DFT results

With GGA-PBE, we obtain for a 2D sheet of Bi$_2$MnSe$_2$Te$_2$ an E$_{vac}$ − E$_{VBM}$ of 5.11 eV.
With GGA-PBE, we obtain for the t-zirconium oxide (100) surface (3.6 Å film) an E$_{vac}$ − E$_{VBM}$ of 5.99 eV.
Calculations on a sheet of GaSe (P-6m2) (1 layer) with r2SCAN+D3(BJ) yield an E$_{vac}$ − E$_{VBM}$ of 6.14 eV. In experiments on GaSe (P-6m2), the ionisation energy is 5.4 eV (ultraviolet photoemission in ultrahigh vacuum).
Calculations on the AlAs$_4$Ga$_4$P (100) surface (Imm2, #44) (6.0 Å film) with r²SCAN yield an E$_{vac}$ − E$_{VBM}$ of 5.42 eV.